DFT results

SrSnAs [P21/m] | GGA-PBEsol | D(E) averaged from about 0.4 eV below to about 0.4 eV above E_F: 0.426 states/eV per atom
InNbO4 [Pnc2], biaxially strained by -2.4% in the (001) plane | PET-OMat-S (machine-learned potential) | strain energy: 11.74 meV atom⁻¹ | average in-plane normal stress (+ tensile, − compressive): -6.139 GPa
In2Ga2AlN5 [R3m] | rev-vdW-DF2 | mean atomic volume: 13.0 Å³ per atom
CaMg2S3 [Immm] | HSEsol | computed smallest valence-to-conduction band gap at the same k-point: 4.149 eV
CuInBi [P63mc] | r2SCAN meta-GGA | heat of formation: 0.11 eV atom⁻¹
RbHSe [P-1] | GGA-PBEsol | computed band gap E_g: 2.52 eV
Y3Sc2In2N7 [I4/mmm] | GGA-PBEsol | mean atomic volume: 13.0 Å³ per atom
MgGaAlS2Te2 [P1] | r2SCAN meta-GGA | heat of formation: -0.92 eV atom⁻¹
TaNb5C3 [Cm] | AM05 (remark: doubtful: it includes the strain energy of another functional's geometry) | heat of formation: -0.58 eV atom⁻¹
cubic SrCl2, biaxially strained by -4.5% in the (001) plane | GW (G0W0@PBE) | computed smallest valence-to-conduction band gap at the same k-point: 7.654 eV [measured: unstrained SrCl2 (Fm-3m): band gap 7.5 eV (Cl K and L2)]
KNaLiVS4 [I-4] | DFT-LDA | conduction-band effective mass: 1.28 m_0
ordered AlAs0.2Sb0.8 [Imm2], external pressure of 2 GPa | GGA-PBEsol | wavenumber of the lowest-lying optical phonon at the Brillouin zone centre (negative if imaginary): 51.23 cm^-1 | lattice thermal conductivity (κ_xx + κ_yy + κ_zz)/3 at 300 K: 23.28 W m⁻¹ K⁻¹ | directionally averaged lattice thermal conductivity at 300 K without isotope scattering: 23.56 W m⁻¹ K⁻¹
Ti6Al3CN2 [C2/m] | r2SCAN meta-GGA | mean atomic volume: 13.4 Å³ per atom
ZnSiO3 [Amm2] | GGA-PBEsol | wavenumber of the lowest-lying optical phonon at the Brillouin zone centre (negative if imaginary): 74.32 cm^-1 | average electronic part of the relative permittivity: 2.925 | lattice thermal conductivity (κ_xx + κ_yy + κ_zz)/3 at 300 K: 8.259 W m⁻¹ K⁻¹ | directionally averaged lattice thermal conductivity at 300 K without isotope scattering: 8.341 W m⁻¹ K⁻¹ | polarization-averaged long-wavelength refractive index: 1.710 [measured: ZnSiO3 (amorphous): refractive index 1.65 (at 589 nm)]
BaPBiO6 [P312] | r²SCAN+D3(BJ)-ATM | computed band gap E_g: 1.99 eV
half-Heusler HfCoBi | PET-OMat-S (machine-learned potential) | heat of formation: -0.34 eV atom⁻¹
Rb2PtF4Cl2 [I4/mmm] | PET-MAD-S 1.6 (machine-learned potential) | mean atomic volume: 20.4 Å³ per atom
Fr2KScBr2Cl4 [I4/mmm] | GGA-PBEsol (remark: doubtful) | hole effective mass (harmonic mean over directions): 1.825 m_0
Pb7Sn3 [C2/m] | GGA-PBEsol | wavenumber of the lowest-lying optical phonon at the Brillouin zone centre (negative if imaginary): 23.94 cm^-1
TiRhGe [P-62m] | LAK (remark: doubtful: it includes the strain energy of another functional's geometry) | heat of formation: -0.74 eV atom⁻¹
CsRbH4As2 [Pm] | r2SCAN meta-GGA | ⟨d_NN⟩ (As site, 2-fold coordination): 1.525 Å
LuZr3In2 [P-3m1] | HSE06 hybrid DFT | elastic constant C33: 159.0 GPa | elastic constant C44: 49.27 GPa | VRH Poisson's ratio: 0.268 | aggregate compressional wave velocity V_P: 4.405 km s⁻¹ | polycrystalline transverse sound velocity: 2.482 km s⁻¹ | Θ_D (elastic): 288.0 K
CdAlAsS [R3m] | WC | heat of formation: -0.60 eV atom⁻¹
GePbSi2C3Sn [Cm] | vdW-DF3-opt1 | heat of formation: 0.60 eV atom⁻¹